Calculated properties

| Formula | Space group | Theory | Average volume per atom [Å^3/atom] | lab value |
|---|---|---|---|---|
| Al<sub>2</sub>Co<sub>2</sub>Cs<sub>4</sub>O<sub>9</sub> | P-3 | r2SCAN+U | 20.5 | - |
| Ga<sub>2</sub>ZnCo | P-42<sub>1</sub>m | PBE | 15.9 | - |
| La<sub>6</sub>N<sub>5</sub>F<sub>3</sub> | R-3m | r2SCAN | 18.0 | - |
| matlockite-type PbBrF | - | HSEsol | 21.6 | volume = 22.10 Å³/atom (diffraction) |
| Au<sub>4</sub>Ho<sub>3</sub>Sb<sub>4</sub> | I-42m | r2SCAN | 26.0 | - |
| GdCoO3 | Pnma | r2SCAN | 10.5 | - |
| Be<sub>2</sub>SrN<sub>2</sub> | I4/mcm | PBE | 12.0 | volume = 11.93 Å³/atom (diffraction) |
| TiF<sub>2</sub> | Fm-3m | HSE06 | 11.4 | volume = 11.42 Å³/atom (diffraction) |
| CuLuSe<sub>2</sub> | P-42<sub>1</sub>m | r2SCAN+D4 | 21.8 | - |
| AgLi<sub>3</sub>O<sub>2</sub> | Ibam | r2SCANh | 10.4 | - |
| ZnZr<sub>5</sub>Mg<sub>4</sub> | P4/mmm | r2SCAN | 22.0 | - |
| CoAlSb2Se6 | P21/m | r2SCAN+rVV10 | 22.7 | - |
| ZnTmCsTe<sub>3</sub> | Cmcm | PBE | 37.0 | volume = 34.86 Å³/atom (153 K, diffraction) |
| Os<sub>3</sub>HgO<sub>9</sub> | P6/mmm | r2SCAN | 13.1 | - |
| AcOBr | P4/nmm | rev-vdW-DF2 | 23.0 | volume = 22.62 Å³/atom (diffraction) |
| Cs3CuCoO5 | C2/m | PBEsol | 22.9 | - |
| Mn<sub>6</sub>Pb<sub>6</sub>O<sub>19</sub> | R-3m | r2SCAN+U | 12.9 | - |
| LuRb<sub>2</sub>Br<sub>4</sub>Cl | Cmcm | PBE | 40.1 | - |
| Zr5Ir3B | P63/mcm | r2SCAN | 17.7 | - |
| Li<sub>5</sub>BO<sub>4</sub> | Pmmn | PBE | 8.2 | - |
| HfGeN<sub>2</sub> | R3m | PBE | 14.4 | - |
| TiScLiO<sub>4</sub> | Pmc2<sub>1</sub> | r2SCAN | 10.8 | - |
| CoCuF<sub>6</sub> | C2/c | r2SCAN+U | 11.0 | - |
| KAgFeTe2 | I-4m2 | r2SCAN+rVV10 | 28.4 | - |
| ScNbO4 | P21/c | r2SCAN | 11.9 | - |
| HgZr<sub>2</sub>Ge<sub>2</sub>Te<sub>2</sub> | I4/mmm | r2SCAN | 25.4 | - |
| ReTiBa<sub>2</sub>O<sub>6</sub> | P6<sub>3</sub>/mmc | r2SCAN | 13.2 | - |
| Mn<sub>2</sub>Ca<sub>5</sub>Na<sub>4</sub>Te<sub>9</sub> | C2/m | r2SCAN | 30.6 | - |
| chalcopyrite CuBSe<sub>2</sub> | I-42d | r2SCANh | 16.9 | - |
| CoB2O3F2 | Cm | r2SCAN+rVV10 | 9.6 | - |
| MnNiBi<sub>2</sub>O<sub>6</sub> | R3 | r2SCAN+U | 11.8 | - |
| Fe5Cl12 | P2/m | r2SCAN+U+rVV10 | 22.4 | - |